Crystal & Symmetry & System & experiment & Method & Theoretical smallest valence-to-conduction band gap at the same k-point [eV] \\
\hline
S$_{3}$Sb$_{2}$ & Pnma, No. 62 & 2D slab, 1 ML & bulk S3Sb2 (Pnma): smallest direct gap = 1.72 eV (single crystal, direct, optical absorption) & HSE06@PBE & 1.910 \\
ordered Ge$_{0.8}$Si$_{0.2}$ & C2/m, No. 12 & - & Ge0.8Si0.2 (hexagonal (lonsdaleite, 2H) random alloy, P63/mmc): band gap = 0.57 eV (nanostructure, 4 K, photoluminescence) & rev-vdW-DF2 & 0.157 \\
Ge$_{2}$S$_{5}$Sc$_{2}$ & P$\bar{3}$m1, No. 164 & 2D slab, 1 ML & - & LAK & 1.444 \\
ordered MgS$_{0.5}$Se$_{0.5}$(11$\bar{2}$0) surface & R$\bar{3}$m, No. 166 & film 7.5 angstroms in thickness & - & HSE06@PBE & 2.478 \\
Ge$_{2}$O$_{6}$Ti & C2, No. 5 & - & - & DFT-PBEsol & 4.103 \\
Ga$_{2}$InN$_{3}$(100) surface & Cmc2$_{1}$, No. 36 & film 5.0 angstroms in thickness & - & HSE06@PBE & 2.220 \\
MoS$_{2}$Se$_{2}$W & Cm, No. 8 & 2D slab, 2 layers thick & MoS2Se2W (alloy, P63/mmc): optical gap = 1.74 eV (nanostructure, UV-Vis absorbance) & HSE06@PBE & 2.079 \\
3C-CSi(110) surface & F$\bar{4}$3m, No. 216 & H-terminated 6.2 Å slab & bulk CSi (3C, F-43m): smallest direct gap = 6.0 eV (298 K) & HSE06@PBE & 3.430 \\
Mg2CdO3 & P-3m1 & (10-10) surface, 10.8 Å film & - & PBE0 & 1.460 \\
AlAs$_{2}$In$_{4}$P$_{3}$(11$\bar{2}$0) surface & R3m, No. 160 & film 8.3 angstroms in thickness & - & HSE03 & 1.850 \\
AlO$_{4}$Ta(001) surface & P2/c, No. 13 & film 4.9 angstroms in thickness & - & GLLB-SC & 5.271 \\
GaS & R3m & sheet, 2 layers & bulk GaS (hexagonal layered, P63/mmc): smallest direct gap = 3.1 eV & PBE0@PBE & 3.717 \\
monoclinic N$_{3}$Na(100) surface & - & film 11.8 angstroms in thickness & - & HSE06@PBE & 5.480 \\
LiNbO3-type MgO$_{3}$Si(11$\bar{2}$0) surface & - & film 7.3 angstroms in thickness & bulk MgO3Si (enstatite, Pbca): band gap = 8.8 eV (300 K, normal-incidence specular reflectance) & r²SCAN+rVV10 & 4.346 \\
AsCdClMg & P3m1, No. 156 & - & - & DFT-HSE06 & 0.358 \\
sphalerite TeZn(110) surface & - & film 10.7 angstroms in thickness & bulk TeZn (F-43m): band gap = 2.26 eV (298 K) & DFT-PBEsol & 1.714 \\
AlAs$_{3}$Ga$_{2}$(010) surface & Imm2, No. 44 & film 6.1 angstroms in thickness & - & revTPSS & 0.825 \\
ordered Ge$_{0.5}$Si$_{0.5}$O$_{2}$(110) surface & C222$_{1}$, No. 20 & film 10.2 angstroms in thickness & - & HSE06@PBE & 5.793 \\
K$_{2}$S & Fm$\bar{3}$m, No. 225 & - & - & HSE06@PBE & 3.464 \\
tetragonal rutile O$_{2}$Sn(001) surface & - & film 6.4 angstroms in thickness & bulk O2Sn (rutile, P42/mnm): band gap = 3.7 eV & DFT-r2SCAN & 1.360 \\
HfS$_{3}$Sn(010) surface & Pnma, No. 62 & film 7.4 angstroms in thickness & - & DFT (LDA) & 1.599 \\
W2S3Se & Pm & - & - & HSE06@PBE & 2.028 \\
AgF$_{2}$Li(110) surface & I$\bar{4}$2d, No. 122 & film 5.5 angstroms in thickness & - & HSE06@PBE & 4.028 \\
ferroelectric LiO$_{3}$Ta(11$\bar{2}$0) surface & - & film 5.1 angstroms in thickness & bulk LiO3Ta (R3c): smallest direct gap = 4.9 eV (298 K) & DFT-PBEsol & 3.934 \\
MoSSe & P63mc & sheet, 3 layers & - & PBE0@PBE & 1.754 \\
YScInN3 & Imm2 & - & - & PBE+rVV10L & 1.508 \\
beta-Si3N4 & P63/m & (0001) surface, 4.4 Å film & bulk Si3N4 (c (cubic), Fd-3m): band gap = 4.8 eV & DFT-r2SCAN & 1.797 \\
Cu2GaAlO4 & C2/m & (010) surface, 5.9 Å film & - & DFT-PBE & 0.975 \\
ordered Sn$_{0.5}$Ge$_{0.5}$Te(010) surface & Cm, No. 8 & film 4.3 angstroms in thickness & - & DFT-r2SCAN & 0.792 \\
WS2 & P63/mmc & - & smallest direct gap = 1.97 eV (roughly, as the A exciton's energy, at an unstated temperature, by spectroscopic ellipsometry, on exfoliated multilayer flakes) & rev-vdW-DF2 & 1.854 \\
Cd3ZnSe4 & Cm & - & - & DFT-PBEsol & 0.567 \\
Cd3SeTe2 & P3m1 & (11-20) surface, 9.2 Å film & - & PBE0@PBE & 2.649 \\